Benchmark for PuBi (Fm-3m)

Bulk modulus
- calculated, PBEsol: 58.38 GPa
- calculated, r2SCAN+rVV10: 51.8 GPa
- calculated, LDA: 61.7 GPa
- calculated, MACE-MPA-0 (machine-learned potential): 43.88 GPa
- lab: 61 GPa (NaCl type)

Density
- calculated, PBEsol: 12.14 g/cm³
- calculated, r2SCAN+rVV10: 11.2 g/cm³
- lab: 11.62 g/cm³ (fcc)

Lattice constant a
- calculated, PBEsol: 6.281 Å
- lab: 6.35 Å (X-ray diffraction)
- lab: 6.348 Å (X-ray diffraction)
- lab: 6.351 Å (fcc)

Formation energy
- calculated, LDA: -0.343 eV/atom
- calculated, MS1: -0.441 eV/atom
- calculated, r2SCAN+rVV10: -0.713 eV/atom
- calculated, r2SCAN: -0.787 eV/atom
- calculated, MACE-MPA-0 (machine-learned potential): -0.452 eV/atom
- lab: -117 kJ/mol, or -0.60631 eV/atom (formation enthalpy, 298 K)